DFT results

PN2Cl5 (P1) was studied in DFT (LDA) (remark: doubtful), where its hole effective mass mh* harmonically averaged over directions equals 5.187 m_0.
Within MACE-MPA-0+D3(BJ) (machine-learned potential), Ga2Al3B3As8 (P-6m2) is found to have a formation enthalpy of 0.41 eV per atom.
Within DFT (r2SCAN), CdZn7 (Fm-3m) is found to have a formation enthalpy of 0.08 eV per atom.
molybdenum ditelluride (MoTe2) (P-6m2) (2 GPa) was studied in hybrid DFT (HSE06), where its photon energy at which the absorption coefficient reaches 10 μm⁻¹ equals 1.684 eV, its reflectivity at 589 nm equals 46.71 %, its 589 nm extinction coefficient equals 1.486, its 193 nm refractive index equals 1.202 and its 193 nm extinction coefficient equals 2.036. As measured, MoTe2 (2H, P63/mmc) has a refractive index of 4.9 (single crystal, in the basal plane, 77 K, long-wavelength limit, n-type).
Within MACE-MPA-0 (machine-learned potential), TiNi6Sb (P4/mmm) is found to have a V/N of 12.4 A^3/atom.
CrRh3 (Pm-3m) (+3.6% uniaxial strain along [111], other dimensions held) was studied in DFT (r2SCAN), where its net spin moment equals 0.45 Bohr magnetons per atom.
Within hybrid DFT (HSE06), Gd3MgCd12 (P-6m2) is found to have a mean density of states in a window of roughly ±0.4 eV centred on EF of 0.398 states/eV per atom, a spin polarisation near the Fermi level of -12.40 % and a maximum atom-resolved spin moment of 7.327 Bohr magnetons.
Nb2MoO8 (Cmm2) was studied in SCAN, where its hole effective mass mh* harmonically averaged over directions equals 2.242 m_0.
wurtzite ZnS (P63mc) (+1.2% shear strain between [1-100] and [11-20]) was studied in DFT (LDA), where its calculated Eg (direct) equals 2.198 eV. Measurements on unstrained ZnS (2H, P63mc) find a band gap of 3.91 eV (2 K, gap at Gamma).
BaLa4Y4 (I4/mmm) was studied in SevenNet-0 (machine-learned potential), where its elastic tensor component C44 equals 5.31 GPa, its polycrystalline Poisson's ratio ν (Hill average) equals 0.406, its aggregate compressional wave velocity VP equals 2.556 km/s, its speed of sound (shear waves, polycrystal) equals 1.015 km/s and its θD from elastic constants equals 102.5 K.
PdGe4 (P3_121) was studied in DFT (r2SCAN), where its compression modulus equals 88 GPa.
Within TM, chalcopyrite silver indium selenide (I-42d) is found to have a V/N of 27.6 A^3/atom. In the lab, it shows a volume of 27.00 Å³/atom (diffraction).
Within r2SCAN+SOC, NiPtAg4Cu10 (Pm) (ε_[001] = +1.5%, uniaxial) is found to have a mean density of states in a window of roughly ±0.4 eV centred on EF of 0.376 states/eV per atom.
Within PET-OMAD-S (machine-learned potential), In4GaAs4Bi (R3m) is found to have a compression modulus of 50 GPa.
Within DFT (PBEsol), SnGe5SeTe5 (Cm) (ε_[001] = +3%, uniaxial) (remark: doubtful: the cells may differ in a second way, such as a distortion that only some of them made, so their differences needn't come from the stated change) is found to have a calculated bandgap of 0.38 eV.
Within r2SCAN+rVV10, platinum disulfide (PtS2) (P2_1/c) is found to have a calculated bandgap of 1.62 eV. Experimentally, PtS2 (P-3m1) has a band gap of 0.95 eV.